DFT results

hafnium cobalt germanide HfCo4Ge6 (space group I-42m), +1% [110] uniaxial strain, lateral dimensions fixed | r2SCAN meta-GGA | mean nearest-neighbour (NN) spacing 2.345 Å | shortest Hf–neighbor distance in the first coordination shell 2.784 Å | largest Hf–ligand distance in the first coordination shell 3.473 Å
vanadium telluride V5Te4 (space group I4/m), under +2.25% shear between [001] and [110] | GAM | electronic density of states near the Fermi level (within about 0.2 eV) 0.729 states/eV per atom | spin polarization ratio near the Fermi energy -6.67 % | maximum spin magnetic moment on a single atom 0.133 μ_B
BiSbSe2Te2 (space group Cm) | AK13 | calculated minimum direct band gap 0.850 eV
MgLa2 (space group I4/mmm), at 4.5 GPa | BEEF-vdW | electronic density of states near the Fermi level (within about 0.2 eV) 1.155 states/eV per atom | mean carrier speed at the Fermi energy 3.465 10⁵ m/s
Ta-Ru compound Ta3Ru (space group P4/mmm), (001) biaxial strain, ε_∥ = +1.5%, ε_⊥ = 0 | DFT (PBEsol) | electronic density of states near the Fermi level (within about 0.2 eV) 0.453 states/eV per atom | mean carrier speed at the Fermi energy 5.359 10⁵ m/s | strain energy 12.64 meV/atom | average of the two in-plane principal stresses (tension taken as positive) 8.017 GPa
Ti-Nb-Ni-Al compound TiNbNiAl5 (space group P2) | PET-OMat-S (machine-learned potential) | bulk modulus B 120 GPa
CaMgAg3AuIn2 (space group R3m), R3m order with 17% unlike pairs | DFT-LDA | electronic density of states near the Fermi level (within about 0.4 eV) 0.321 states/eV per atom
CBr4N2S3 (space group Pna21), at 2 GPa | rVV10 | calculated energy band gap 1.1 eV
Hf2ReS3Se3 (space group Cm), (001) biaxial strain, ε_∥ = +1%, ε_⊥ = 0 | r2SCAN+D3(BJ) | mean nearest-neighbour (NN) spacing 2.517 Å | shortest S–neighbor distance in the first coordination shell 2.430 Å | largest S–ligand distance in the first coordination shell 2.606 Å
lithium metagermanate (Li2GeO3) (space group Cc) | SevenNet-l3i5 (machine-learned potential) | mean atomic volume 11 Å³ per atom; vs measured: Li2GeO3 (Cmc21): volume = 10.66 Å³/atom (diffraction)
OPSe2Y4 (space group P2/m) | DFT (PBEsol) | mean atomic volume 20 Å³ per atom
La-Au-Zn compound La2Au6Zn (space group P-3m1) | vdW-DF3-opt2 | electronic density of states near the Fermi level (within about 0.2 eV) 0.418 states/eV per atom